DFT results

DFT-PBEsol gives Pt₂P₃N in P2₁, monoclinic (uniaxial strain ε = -4.5% along [010]) a volume of 13.6 Å³ per atom.
PET-MAD-S 1.6 (machine-learned potential) gives zircon-type LuVO4 in I41/amd (+2% uniaxial strain along [110]) a volume of 12.8 Å³ per atom. Measurements on unstrained LuVO4 (I41/amd) find a volume of 12.80 Å³/atom (298 K, diffraction).
r2SCAN+D3(BJ) predicts that Si2Sb2TeSe5 in P1 has a volume of 27.4 Å³ per atom.
DFT (LDA) gives SnTaS₃Se in P3m1, trigonal a volume of 20.6 Å³ per atom.
rVV10 gives HfSn₃S₃Se₅ in P3m1, trigonal (uniaxial strain ε = +0.5% along [112̄0]) a volume of 25.6 Å³ per atom.
MS-B86bl predicts that Cd₃Se₂Te in P3m1, trigonal has a volume of 31.5 Å³ per atom.
DFT (r2SCAN) gives CaB₂HfO₆ in R3̄c, rhombohedral (under biaxial strain of -2.4% in the (0001) plane) a volume of 11.1 Å³ per atom.
hybrid DFT (HSE06) predicts that Ba2O in P4/nmm has a volume of 41.8 Å³ per atom.